| Crystal | Space group | Case | Method | Remark | Result | experiment |
|---|---|---|---|---|---|---|
| beta-white P | - | 1 GPa | r2SCAN+D3(BJ) | - | atomic volume 23.9 Å^3/atom | P (P-1) at ambient pressure: volume 26.47 Å³/atom (158 K, diffraction) |
| BaRu2Sb2 | I4/mmm | - | GGA-PBEsol | - | bulk resistivity × MFP, c direction 21.97 10⁻¹⁶ Ω m² | - |
| CMo2 | No. 164 | -0.75% (10-10) biaxial strain | GGA-PBEsol | - | lowest optical-branch frequency at the BZ center (negative for an imaginary mode) 204.7 1/cm | - |
| MnAl4 | Im-3m | on the lattice of MnGa4 | r²SCAN | - | DOS near E_F (about ±0.4 eV) 0.308 states/eV per atom; frequency of the highest optical mode at Γ in the computed cell 447.4 1/cm; maximum atom-resolved spin moment 1.771 μ_B | - |
| SiSSe | No. 12 | - | RS-DDH | - | computed bandgap 4.14 eV | - |
| In3N2P | No. 157 | - | GGA-PBEsol | - | lowest optical-branch frequency at the BZ center (negative for an imaginary mode) 65.24 1/cm | - |
| V6Ga2C | No. 71 | - | PET-OMat-S (machine-learned potential) | - | atomic volume 13.0 Å^3/atom | - |
| Hf4GaSnN2 | No. 187 | - | r²SCAN | - | basal-plane resistivity due to electron-phonon scattering at 300 K 19.45 μΩ cm; ρ_c (phonon-limited, 300 K) 49.84 μΩ cm; λ 0.491; 300 K electron mean free path 5.974 nm | - |
| AsN | No. 12 | - | r2SCAN+D3(BJ) | - | atomic volume 22.9 Å^3/atom | - |
| CaBe5P4 | No. 164 | - | DFT-LDA | - | m_e* 0.48 m₀ | - |
| tetragonal BaTiO3 | - | -2.4% (110) biaxial strain | r²SCAN | - | cell parameter a 3.950 Å; c lattice constant 4.014 Å; crystal density 6.187 g/cm3; nearest-neighbor distance averaged over all atoms 2.080 Å | unstrained BaTiO3 (P4mm): density 6.1 g/cm³ (filler, printed as specific gravity); unstrained BaTiO3 (tetragonal perovskite, P4mm): a = 3.992, c = 4.032 Å |
| HfZrPtS6 | No. 156 | - | rVV10 | - | computed smallest valence-to-conduction band gap at the same k-point 1.185 eV | - |
| CaAlGeH | No. 156 | - | GGA-PBEsol | - | ε(0) 23.4 | - |
| ScLaPt2Al2 | P-3m1 | at 12 GPa | HSE | without LO-TO splitting | highest optical phonon frequency at Γ 368 1/cm | - |
| NbTi2Ru3 | No. 123 | - | r²SCAN | - | E_f -0.65 eV atom⁻¹ | - |
| Li2BaSrSb2 | P-4m2 | - | GGA-PBEsol | without LO-TO splitting | highest optical phonon frequency at Γ 245 1/cm | - |
| HfZrN | Cmmm | - | GGA-PBEsol | - | DOS near E_F (about ±0.2 eV) 0.459 states/eV per atom; ħω_p (directional average) 4.040 eV; direction-averaged ρλ 14.55 10⁻¹⁶ Ω m² | - |
| YCu2GeAs | No. 107 | in the YRu2GeAs lattice | SG4 | doubtful | DOS near E_F (about ±0.2 eV) 0.436 states/eV per atom | - |
| ScIn3GaN5 | No. 160 | - | HSE | - | computed smallest valence-to-conduction band gap at the same k-point 1.414 eV | - |
| CdSiN2 | No. 122 | 10 GPa | DFT-LDA | - | atomic volume 10.9 Å^3/atom | - |
| Sr3CaSiGeO8 | No. 5 | - | rigid-ion Morse (force field) | - | v_t (polycrystal) 2.599 km/s; elastic Debye temperature θ_D 348.0 K | - |
| Cd4HgS3Te2 | No. 160 | - | GGA-PBEsol | - | bulk modulus B 50 GPa | - |
| InGaBP3 | No. 156 | -2% uniaxial strain parallel to [0001] | r2SCAN+D3(BJ) | - | atomic volume 18.8 Å^3/atom | - |
| famatinite-type Cu3AsSe4 | - | +4.5% [110]/[001] shear strain | HSE | doubtful | computed bandgap 0.34 eV | unstrained Cu3AsSe4 (I-42m): band gap 0.88 eV (298 K) |
| 1T-PdSe2 | P-3m1 | at 20 GPa | HSE12s | - | computed bandgap 0.00 eV | PdSe2 (Pbca) at ambient pressure: band gap 0.4 eV (powder, resistivity) |
| Ta2Ti3Mn | No. 166 | - | SOGGA | - | atomic volume 15.5 Å^3/atom | - |
| AlN | F-43m | - | N12 | - | computed bandgap 3.23 eV | band gap 5.34 eV (zincblende) |
| TiNbWN3 | No. 8 | - | GGA-PBEsol | without LO-TO splitting | highest optical phonon frequency at Γ 643 1/cm | - |
| SnPbGe3Si3 | No. 6 | - | GAM | - | atomic volume 26.4 Å^3/atom | - |
| SnGe7Pb4 | No. 156 | - | HISS | - | atomic volume 28.9 Å^3/atom | - |
| Nb6V | No. 12 | - | GGA-PBEsol | - | DOS near E_F (about ±0.2 eV) 1.544 states/eV per atom; arithmetic mean of the Voigt and Reuss shear moduli 26.79 GPa; Hill Young's modulus E_H 76.60 GPa; Voigt-Reuss-Hill Poisson ratio ν_VRH 0.430; longitudinal acoustic velocity (polycrystalline average) 5.048 km/s; v_t (polycrystal) 1.771 km/s | - |
| Hg8S5Te3 | P3m1 | - | PET-MAD-S 1.6 (machine-learned potential) | - | single-crystal elastic constant C44 10.77 GPa; Voigt-Reuss-Hill Poisson ratio ν_VRH 0.365; longitudinal acoustic velocity (polycrystalline average) 2.923 km/s; v_t (polycrystal) 1.347 km/s; elastic Debye temperature θ_D 146.3 K | - |